Simulation summary

Within r²SCAN, Reuss's bound, as under hydrostatic pressure, NZP-type RbTi2P3O12 is found to have a compression modulus of 123 GPa. As measured, it has a bulk modulus of 104 GPa (R-3c, single crystal, high-pressure single-crystal XRD).

Within rVV10, zinc-blende GaAs in F-43m is found to have a compression modulus of 58 GPa. Experiment gives it a bulk modulus of 74.8 GPa (single crystal, 300 K, from single-crystal elastic constants).

Within PBEsol, Reuss's bound at 300 K, on the crystal relaxed again in that, 2H-aluminum nitride is found to have a compression modulus of 195 GPa. As measured, AlN (P63mc) has a bulk modulus of 220 GPa (wurtzite).

Within r²SCAN+rVV10, antifluorite magnesium silicide is found to have a compression modulus of 59 GPa. Experimentally, it has a bulk modulus of 57 GPa.

Within PBE+D3, Reuss's bound, as under hydrostatic pressure, sodium nitrite in Imm2 is found to have a compression modulus of 26 GPa. In experiments on it, the bulk modulus is 21.9 GPa (single crystal, diamond-anvil single-crystal XRD).

Within LAK, tetragonal CsPb2Br5 in I4/mcm is found to have a compression modulus of 16 GPa. Experiment gives it a bulk modulus of 11.5 GPa (tetragonal layered, high-pressure diffraction).

Within PBE+D3, zircon (ZrSiO4) is found to have a compression modulus of 214 GPa. Measurements on it find a bulk modulus of 233.3 GPa (zircon, 293 K, resonant ultrasound spectroscopy).

zinc-blende aluminum phosphide was studied in B3LYP, where its compression modulus equals 84 GPa. Experimentally, it has a bulk modulus of 95 GPa.